First-principles data

crystal; space group; case; measured; functional; remark; result
FeC6Sn2N6; P-3; 2D sheet, layer number N = 1; -; rev-vdW-DF2+U; -; VBM depth below vacuum 5.98 eV
clausthalite (PbSe); -; Ta_Pb defect, sublattice concentration 1/16; -; MS-PBEl; doubtful: the moment doesn't fit the electron count, so bands are partly filled on this k-mesh; "net magnetic moment of the simulation cell (spin only) 2.359 μ_B; largest atomic spin magnetic moment 1.240 μ_B"
Ge3BiGaTe6; Cm; -; -; rMS-RPBEl; -; electronic DOS in a window of about ±0.4 eV centered on the Fermi energy 0.328 states/eV per atom
NdRh2Ge2; I4/mmm; -; ordered moment 3.02 μB (for Nd); PBEsol+SOC; -; "electronic DOS in a window of about ±0.2 eV centered on the Fermi energy 1.227 states/eV per atom; largest atomic spin magnetic moment 3.036 μ_B; maximum absolute site-resolved orbital moment m_orb 2.008 μ_B"
TiTa6W; Pm-3; Mo substituting for W, 1 in 4; -; N12; -; electronic DOS in a window of about ±0.4 eV centered on the Fermi energy 1.049 states/eV per atom
Ti3Ir2NiIn2Al; Amm2; (010) surface, 19.0 Å film; -; HSE12; -; calculated band gap 0.00 eV
HfVSn2O8; Immm; -; -; DFT-HSE06; -; calculated band gap 2.80 eV
V2MoMn; P4/mmm; -; -; DFT-HSE06; -; electronic DOS in a window of about ±0.4 eV centered on the Fermi energy 0.464 states/eV per atom
ScSb3Se4Te2; -; sheet; -; DFT-HSE06; doubtful; conduction band minimum below the vacuum level 4.65 eV
CdHg5SeTe5; P1; neutral V_Te defect (site 1 of 5), 24-atom simulation cell; -; HISS; -; "calculated widest DOS gap near the Fermi level EF 0.642 eV; calculated electronic gap between occupied and empty levels 0.642 eV"
La3Zn2Al(110) surface; P4/mmm; 13.0 Å thin film; -; BEEF-vdW; -; work function Φ 3.23 eV
MgCd2S2Te; P3m1; -; -; DFT-HSE06; -; "calculated widest DOS gap near the Fermi level EF 1.000 eV; calculated electronic gap between occupied and empty levels 1.000 eV"
Sc2Pd2Ag(100) surface; P4/mbm; 7.3 Å thin film; -; r²SCAN+SOC; doubtful: it includes the strain energy of another functional's geometry; γ_surf 1.52 J/m²
Sr2TaNbN2O4; I4; -; -; DFT-r2SCAN; -; "aggregate shear-wave velocity VS 3.722 km/s; Debye temperature from elastic constants 516.6 K"
FeCo3Ga2; P-3m1; Mn substituting for Fe, 25% Mn; -; DFT-PBEsol; -; "unit-cell parameter a 3.991 Å; unit-cell edge length c 9.813 Å; average distance from the dopant site to its 8 nearest neighbors 2.453 Å; relative change in mean atomic volume 0.046 %"
SiSbTe3; R-3; 2D sheet, N = 2 layers; bulk SiSbTe3 (R-3): band gap 0.6 eV (powder, optical absorption edge); HSE12s; -; calculated band gap 1.23 eV